Simulation summary

* ScAlN2 (Pmmn): RPBE ΔHf -1.30 eV per atom
* PbTi2SnO6 (P4mm): PBEsol volume 13.0 Å^3/atom
* WMoTe4 (P21/m), -2.4% uniaxial strain along [010]: PBE+D3(BJ) average DOS within approximately ±0.4 eV of the Fermi level 0.347 states/eV per atom, total energy per atom referenced to zero strain 4.452 meV/atom, σ_uniaxial (tensile > 0) -2.038 GPa
* Si4C3Ge (P6_3mc): SCAN volume 12.6 Å^3/atom
* K3TaSb2O9 (P-3m1): LDA volume 12.2 Å^3/atom
* ordered NiGe0.625Si0.375 (Pm): LDA average DOS within approximately ±0.4 eV of the Fermi level 0.316 states/eV per atom
* silicon(IV) oxide (P6_222), under 6 GPa pressure: PBE+D3 volume 13.3 Å^3/atom; vs experimental value: SiO2 (P6222) at ambient pressure: volume 13.23 Å³/atom (diffraction)
* LiAgGa2O4 (P3m1), -2.4% axial strain in the [0001] direction: PBEsol ⟨ε⊥⟩ 0.725 %
* SnTiO2 (R-3m): PBEsol average vF 4.439 10⁵ m/s
* Ni4Bi3Sb (P-6m2), +3% uniaxial strain along [1-100]: PET-MAD-S 1.6 (machine-learned potential) total energy per atom referenced to zero strain 5.800 meV/atom, σ_uniaxial (tensile > 0) 3.287 GPa
* SnPbSeTe (P4/mmm), +3% uniaxial strain along [001]: r2SCAN ⟨ε⊥⟩ -0.207 %
* chromium germanium tritelluride, 2D form: HSEsol CBM depth below vacuum 4.28 eV
* LiSnSb (Cmc2_1): PET-OMAD-S (machine-learned potential) (remark: without LO-TO splitting) highest optical phonon frequency at Γ 244 cm^-1
* sodium ferrite (C2/m): LAK largest local magnetic moment (spin contribution) 4.126 μ_B; vs experimental value: NaFeO2 (β, Pna21): ordered moment 4.2 μB (for Fe, 290 K)
* HfWN2 (Imm2): PET-OMat-S (machine-learned potential) (remark: without LO-TO splitting) highest optical phonon frequency at Γ 551 cm^-1
* A-type Lu2O3 (P-3m1), on the lattice of Y2O3: PBEsol low-frequency dielectric constant 31.5; vs experimental value: unstrained Lu2O3 (Ia-3): static permittivity 12.9 (293 K, at 0.5 to 1.5 MHz)
* TiPdSi (F-43m): r2SCAN volume 16.6 Å^3/atom
* PbBi5 (P-62m): r2SCAN (remark: doubtful) average DOS within approximately ±0.2 eV of the Fermi level 0.519 states/eV per atom
* ScInO3 (R3c): LDA volume 11.9 Å^3/atom
* Ti2CdC2 (P4mm), under 10 GPa pressure: PBEsol a 3.892 Å, cell length c 4.847 Å, density ρ 5.251 g/cm^3, mean nearest-neighbor separation 2.056 Å, average C-site bond length (first coordination sphere) 2.052 Å
* TiMnO4 (Pmn2_1): PBEsol (remark: not the ground state; doubtful) harmonic average of the effective mass of holes over crystal directions 5.417 m₀
* LiAgFe2O4 (P2/m): PBE net magnetization 1.21 μB per atom
* VCoGe (P6_3/mmc): MACE-MPA-0 (machine-learned potential) elastic stiffness c44 40.28 GPa, Poisson's ratio (Hill) 0.365, longitudinal wave velocity of the polycrystalline aggregate 5.634 km s⁻¹, aggregate shear-wave velocity VS 2.601 km s⁻¹, elastic-constant Debye temperature TD 377.2 K
* ordered In0.5Ga0.5O (P4mm): vdW-DF-C09 (remark: doubtful: it relaxed to a cell whose proportions differ from the given one's by over 8%) ΔHf -1.15 eV per atom